Simulation summary

r2SCAN predicts that Co₂Fe₃ (#166) has a volume of 11.4 Å³/atom.

r²SCANh gives Au₂O₃ (digold trioxide) (#43) a volume of 13.1 Å³/atom. Experimentally, it has a volume of 12.95 Å³/atom (diffraction).

r2SCAN predicts that Al₃Zn₃Cu₅ (#156) has a volume of 13.4 Å³/atom.

r2SCAN predicts that ordered Zr₀.₂₅Ti₀.₇₅Ta₄N₆ (#149) has a volume of 10.9 Å³/atom.

r²SCAN+rVV10 gives TlGeTe2 (I4/mcm) a volume of 30.8 Å³/atom.

r2SCAN predicts that ZnPdO2 (P42/mmc) has a volume of 12.2 Å³/atom.

r2SCAN gives Pd₄S (tetrapalladium sulfide) (#114) a volume of 14.9 Å³/atom.

r²SCAN+rVV10 gives DySBr (Pmmn) a volume of 28.9 Å³/atom.

r²SCAN+rVV10 predicts that RhAgSe₂ (#160) has a volume of 20.5 Å³/atom.

HSE06 gives HgCu₂SiS₄ (#121) a volume of 19.5 Å³/atom.

HSE06+D3 predicts that SO₂ (sulfur(IV) oxide) (#41) has a volume of 18.1 Å³/atom. In experiments on it, the volume is 18.45 Å³/atom (143 K, diffraction).

vdW-DF-cx predicts that Sc₄Te₃I₂ (#164) has a volume of 27.5 Å³/atom.

r2SCAN gives TiMoSi4 (F222) a volume of 13.7 Å³/atom.

r2SCAN gives AuAg₂Ge₂Si₃P₆ (#121) a volume of 18.9 Å³/atom.

r2SCAN gives GaGeSiP (#160) a volume of 20.8 Å³/atom.

r²SCAN+rVV10 predicts that PdTl₂As₄Se₆S₂ (#2) has a volume of 26.3 Å³/atom.